Simulation summary

Compound & Space group & Case & Method & Remark & Result & lab value \\
\hline
YAgSe2 & C2 & - & vdW-DF-cx & - & hole mass (harmonic mean over directions) 0.518 m_e & - \\
Sr$_2$NaO$_2$Br & R$\bar{3}$m, No. 166 & - & SG4 & - & electron effective mass 0.51 m_e & - \\
Ba$_2$IrZnN & P4/mmm, No. 123 & -2% uniaxial deformation along [110] & r²SCAN+SOC & - & density of states within about 0.2 eV of the Fermi level 0.429 states/eV per atom; energy relative to the unstrained cell 1.348 meV/atom; uniaxial stress, positive in tension -0.831 GPa & - \\
Li$_2$ZrCl$_6$ (LZC) & R$\bar{3}$, No. 148 & - & HSE06+D3 & - & density 2.522 g/cm³; mean distance to the nearest neighbour 2.488 Å; lattice constant a 6.346 Å; lattice constant c 18.00 Å; mean distance from the Zr site to its 6 nearest neighbours 2.467 Å & Li2ZrCl6 (phase not stated): density = 2.5 g/cm³ (298 K) \\
LaPd$_4$Zn & Cmmm, No. 65 & (100) in-plane biaxial strain of -3% & HISS & without LO-TO splitting & highest zone-center phonon 261 cm-1 & - \\
CrCoNi$_2$ & P4/mmm, No. 123 & in the unit cell of CrCoPt$_2$ & PBEsol & doubtful & lowest optical phonon at the zone centre (negative if imaginary) 118.6 cm⁻¹ & - \\
Cu$_3$AlNi$_2$ & P3m1, No. 156 & in the unit cell of Ru$_3$AlNi$_2$ & LDA & - & density of states within about 0.2 eV of the Fermi level 0.811 states/eV per atom; spin polarisation near the Fermi level -33.63 %; largest spin moment on one atom 0.374 μB & - \\
KGeSb & P3m1, No. 156 & - & LDA & - & volume 29.7 Å³/atom & - \\
Li$_2$AgSn & F$\bar{4}$3m, No. 216 & - & HISS & - & volume 17.6 Å³/atom & volume = 17.58 Å³/atom (diffraction) \\
zinc-blende cadmium(II) telluride & - & -0.5% uniaxial deformation along [111] & r2SCAN & - & volume 35.2 Å³/atom & unstrained CdTe (F-43m): volume = 34.01 Å³/atom (diffraction) \\
Nb$_5$Ta & C2/m, No. 12 & - & PET-OMAD-S (machine-learned potential) & - & volume 17.6 Å³/atom & - \\
Co6ZnGaSn4 & P6/mmm & - & HSE06 & doubtful & lowest optical phonon at the zone centre (negative if imaginary) -388.9 cm⁻¹ & - \\